Computed values

According to HISS, NpO2F2 [R-3m] (+1% uniaxial strain along [11-20]) has a net moment of 0.20 μB per atom.

According to AM05, Ti₄PdPtNi₂Si₄ [Pm, monoclinic] has a hole mass (harmonic mean over directions) of 1.247 m_e.

At the MACE-MPA-0 (machine-learned potential) level, Hf₅Ga₂Si₃ [R3̄m, rhombohedral] shows a bulk modulus of 100 GPa.

Experiment gives GaAs (P63mc) a = 3.989, c = 6.564 Å (powder). Experiment gives GaAs (zincblende, F-43m) a density of 5.317 g/cm³. At the HSE06 level, WZ gallium arsenide shows a lattice constant a of 4.002 Å, a lattice constant c of 6.593 Å, a density of 5.254 g/cm³, a mean distance to the nearest neighbour of 2.455 Å, a shortest distance from As to its first shell of neighbours of 2.455 Å and a longest distance from As to its first shell of neighbours of 2.467 Å.

According to revTPSS, ScZnAlSn [Pmmm, orthorhombic] has a density of states within about 0.2 eV of the Fermi level of 0.431 states/eV per atom and a mean Fermi velocity of 6.245 10⁵ m/s.

According to PET-OMat-S (machine-learned potential), V₃Si₅C₈ [P3m1, trigonal] has an elastic constant C44 of 59.97 GPa, a Poisson's ratio (Hill average) of 0.290, a longitudinal speed of sound in a polycrystal of 9.364 km/s, a transverse speed of sound in a polycrystal of 5.096 km/s and an elastic Debye temperature of 761.9 K.

At the r2SCAN level, GaAl₂N₂As [P3m1, trigonal] shows an energy of formation of -0.78 eV per atom.

According to r2SCAN, CoNi7Si2Ge2 [Pm] (+1% biaxial strain in the (010) plane) has a volume of 11.2 Å³ per atom.

At the LDA level, Si₄CSn₃ [R3m, rhombohedral] shows a density of states within about 0.2 eV of the Fermi level of 0.163 states/eV per atom.

As measured, unstrained Mn2Ga5 (P4/mbm) has a saturation moment per atom of 0.3871 μB (magnetisation measurement). At the PBEsol level, Mn₂Ga₅ [P4/mbm, tetragonal] (-4.5% biaxial strain in the (001) plane) shows a net moment of 0.54 μB per atom.

At the SevenNet-l3i5 (machine-learned potential) level, Na₂AlBO₄ [I4̄, tetragonal] shows an elastic constant C44 of 78.89 GPa, a Poisson's ratio (Hill average) of 0.266, a longitudinal speed of sound in a polycrystal of 7.786 km/s, a transverse speed of sound in a polycrystal of 4.395 km/s and an elastic Debye temperature of 661.6 K.

At the PBEsol level, Cr₃PtAu₄ [P2/m, monoclinic] (-1.2% uniaxial strain along [100]) shows a computed band gap of 0.00 eV.

According to r2SCAN, Ru4IrRh3Co6 [Pm] has a net moment of 0.97 μB per atom.

At the r2SCAN+rVV10 level, Ag2Mo2O7 [P-1] (-1% biaxial strain in the (100) plane) (remark: doubtful) shows a hole mass (harmonic mean over directions) of 1.956 m_e.

At the M06-SX level, rhombohedral antimony(III) telluride (+2.4% shear strain between [11-20] and [1-100]) shows a computed smallest direct gap of 0.470 eV.

At the HSE06 level, Mn₂FeCoC₄ [I4̄, tetragonal] (-3.6% uniaxial strain along [001]) (remark: doubtful) shows a volume of 10.2 Å³ per atom.